Calculated properties

rhombohedral Ag₃AsK₃Sb (space group No. 160), at a pressure of 4.5 GPa by LDA → computed E_gap 0.87 eV
orthorhombic Na₂O₄Se (space group No. 63) by LDA → computed E_gap 3.39 eV
monoclinic Br₂HfI₄In₂ (space group No. 12) by LDA → computed E_gap 1.89 eV
tetragonal Ge₂S₈SiSn (space group No. 81) by HSE06 → computed E_gap 3.48 eV
monoclinic HfS₃ (space group No. 11), ε_[100] = -1.5%, uniaxial by SCAN0 → computed E_gap 2.85 eV [lab value: unstrained HfS3 (ZrSe3 type, P21/m): optical gap = 2.8 eV (optical absorption)]
hexagonal MoRuSi (space group No. 187), cell parameters taken from MoRuGe by OFR2 → computed E_gap 0.00 eV
beta-CuGaO₂ by mBJ → computed E_gap 0.40 eV [lab value: band gap = 1.47 eV (powder, diffuse reflectance absorption edge)]
Hf2TeSe6 (space group P-31m) by HSE06+D3(BJ) → computed E_gap 2.02 eV
Cs3KAg2P2 (space group Pm) by HSE06 → computed E_gap 1.59 eV
monoclinic AgHgKS₂ (space group No. 12), -1.5% (010) biaxial strain by HSE06 → computed E_gap 1.23 eV
Au3BiSe4 (space group I-42m), on the lattice of Ag3BiSe4 by PBEsol → computed E_gap 0.00 eV
triclinic C₁₄H₈Fe₂N₆O₄S₄ (space group No. 2), at a pressure of 4 GPa by rVV10 → computed E_gap 0.72 eV
monoclinic Se₆Sn₂Ta (space group No. 12) by rVV10 → computed E_gap 0.00 eV
triclinic C₁₀H₈BCl₂N₂ (space group No. 2), at a pressure of 1 GPa by r2SCAN0 → computed E_gap 0.98 eV
orthorhombic Cs₃O₂S₂Ta (space group No. 44) by PBEsol → computed E_gap 3.02 eV
tetragonal O₈Pb₅Sr₃ (space group No. 107) by HSE06 → computed E_gap 2.58 eV
monoclinic Mg₂O₇P₂ (space group No. 14), cell parameters taken from Fe₂P₂O₇ by HSE06 → computed E_gap 7.16 eV
rhombohedral MoNb₂O₆Ti (space group No. 146), cell parameters taken from TiV₂MoO₆ by MS-PBEl → computed E_gap 0.00 eV
AlO₃Y perovskite by r2SCAN0 → computed E_gap 8.66 eV
tetragonal ClGdO (space group No. 129), ε_[001] = +3%, uniaxial by PBEsol → computed E_gap 3.03 eV
orthorhombic BaCaO₆Ti₂ (space group No. 25), cell parameters taken from BaSrTi₂O₆ by vdW-DF-cx → computed E_gap 2.28 eV
hexagonal Bi₂FeNb₆ (space group No. 189), -3% (112̄0) biaxial strain by LDA → computed E_gap 0.00 eV
orthorhombic C₅H₃I₂N (space group No. 42) by PBEsol0 → computed E_gap 4.80 eV
tetragonal AgTi₂ (space group No. 139), uniaxially strained by +1.5% along [100], zero transverse strain by HSE06 → computed E_gap 0.00 eV